First-principles data

When PtSi (Pnma) is measured, the formation enthalpy is -120 kJ/mol (298.15 K). With r2SCANh, we obtain for orthorhombic platinum silicide (No. 62) an energy of formation of -0.8 eV/atom.
Calculations on yttrium orthovanadate (No. 141) with revTPSS yield an energy of formation of -3.0 eV/atom.
In the lab, GeS2 (phase not stated) shows a band gap of 3.4 eV. With HISS, we obtain for β-GeS2 (P21/c) (on the r2SCAN+rVV10 structure) a theoretical band gap of 4.0 eV.
With r2SCAN+rVV10, we obtain for sphalerite-type copper(I) fluoride a lattice constant a of 4.754 Å.
In the lab, ZnSe (F-43m) shows a bulk modulus of 62 GPa (zincblende, ultrasonic). With r2SCAN, we obtain for zinc-blende ZnSe (F-43m) a bulk modulus of 65 GPa.
Measurements on CuGaS2 (I-42d) find a bulk modulus of 96 GPa. With RPBE, under hydrostatic pressure, we obtain for chalcopyrite CuGaS2 (I-42d) a bulk modulus of 66 GPa.
Calculations on C15 Fe2Zr (No. 227) with r2SCAN yield a cohesive energy of 5.20 eV per atom.
Experiment gives CeAl2 (Fd-3m) an ordered moment of 0.8 μB (for Ce, approximate amplitude of sinusoidally modulated moment (spin density wave)). Calculations on MgCu2-type cerium dialuminide with B3LYP yield a spin moment of Ce of 1.03 μB.
In experiments on Pd3P2S8 (P-3m1), a = 6.836, c = 7.239 Å (trigonal, single crystal). With PBE, we obtain for palladium thiophosphate (No. 164) a lattice constant a of 7.255 Å and a lattice constant c of 7.619 Å.
With r2SCAN0, we obtain for layered perovskite distrontium ruthenate (remark: in its own antiferromagnetic order) a net moment of 0.0 μB/atom.
When Ca5(PO4)3F (P63/m) is measured, the bulk modulus is 98 GPa (fluorapatite). With BLYP, Reuss's bound, as under hydrostatic pressure, we obtain for Ca5(PO4)3F (P63/m) a bulk modulus of 72 GPa.
Experimentally, Co3O4 (Fd-3m) has a formation enthalpy of -210 kcal/mol (spinel, 298 K). Calculations on Co3O4 (Fd-3m) with r2SCAN+D4 yield an energy of formation of -1.4 eV/atom.